revPBE+D3 predicts that hexagonal rubidium antimonide (-4.5% uniaxial strain parallel to [1-100]) (remark: without LO-TO splitting) has a highest optical phonon frequency at Γ of 95 cm-1. PET-OMat-S (machine-learned potential) gives LaAl4 (I4/mmm) (at the lattice parameters of SrAl4) (remark: without LO-TO splitting) a highest optical phonon frequency at Γ of 339 cm-1. PET-MAD-S 1.6 (machine-learned potential) gives InAl2P2As (P3m1) (remark: without LO-TO splitting) a highest optical phonon frequency at Γ of 431 cm-1. GGA-PBEsol predicts that anatase HfO2 (I41/amd) (-1% biaxial strain in the (001) plane) (remark: without LO-TO splitting) has a highest optical phonon frequency at Γ of 682 cm-1. Experiment gives unstrained HfO2 (P21/c) a highest zone-centre phonon of 773 cm⁻¹ (Raman scattering).